ordered Sc0.5In0.5N (space group P4/mmm) by PW91 (remark: doubtful) → directionally averaged hole effective mass (harmonic mean) 0.535 m0
NiRhCo (space group P3m1) by DFT-PBEsol (remark: doubtful) → atomic volume 11.7 A^3/atom
MnFeNi6 (space group P4/mmm) by DFT (r2SCAN) → total magnetic moment per atom 1.32 μ_B/atom
ordered Zn0.5Cd0.5Se0.5Te0.5 (space group Pmm2) by PBE+D4 → calculated smallest direct gap 0.593 eV
NaAlSi (space group P4/nmm), -1% biaxial strain in the (110) plane by DFT-PBE → lattice parameter along the a axis 4.129 Å, c lattice constant 7.275 Å, theoretical density 2.091 g cm⁻³, mean distance to the closest neighbouring atom 2.745 Å, d_min(Si–first shell) 2.570 Å, largest Si–ligand distance in the first coordination shell 2.570 Å; vs measured: unstrained NaAlSi (P4/nmm): a = 4.119, c = 7.362 Å (polycrystal)
Ga2CS (space group P3m1), biaxially strained by +2% in the (0001) plane by DFT-PBE → c lattice constant 6.185 Å, theoretical density 4.374 g cm⁻³, (0001) out-of-plane strain -0.855 %
HfAl (space group P-6m2) by DFT-PBE (remark: without LO-TO splitting) → maximum zone-center phonon frequency (no LO-TO splitting) 289 1/cm
CuScNF (space group P3m1) by DFT (r2SCAN) → atomic volume 14.7 A^3/atom
ordered W0.5Mo0.5Te0.5Se1.5 (space group P1), +1% [001] uniaxial strain by r²SCAN+rVV10 → lattice parameter along the a axis 3.353 Å, b-axis length 5.871 Å, c lattice constant 13.88 Å, theoretical density 8.070 g cm⁻³, mean distance to the closest neighbouring atom 2.564 Å, d_min(Se–first shell) 2.533 Å
Ba3TiO5 (space group I4/mcm), under 4 GPa by hybrid DFT (HSE06) → calculated bandgap energy 4.02 eV
ordered Cd0.625Mg0.375S0.875Se0.125 (space group R3m) by PET-MAD-S 1.6 (machine-learned potential) → lowest zone-centre optic mode frequency (negative when imaginary) 21.35 1/cm
ordered Cd0.5Hg0.5Br2, isolated sheet by hybrid DFT (HSE06) → calculated bandgap energy 3.25 eV
TaSiGe2 (space group P-4m2) by PET-OMat-S (machine-learned potential) (remark: without LO-TO splitting) → maximum zone-center phonon frequency (no LO-TO splitting) 324 1/cm
zincblende tungsten mononitride by DFT-PBEsol → DOS within ~0.2 eV of E_F 0.911 states/eV per atom, ΔE relative to the WC-type structure 356.9 meV atom⁻¹
TaMg (space group Pm-3m) by DFT (r2SCAN) → atomic volume 18.3 A^3/atom
ordered CoGe0.25Si0.75 (space group R3), +0.5% [0001] uniaxial strain by DFT (LDA) → energy difference ΔE with respect to the unstrained lattice 0.251 meV atom⁻¹, σ_uniaxial (tensile > 0) 1.533 GPa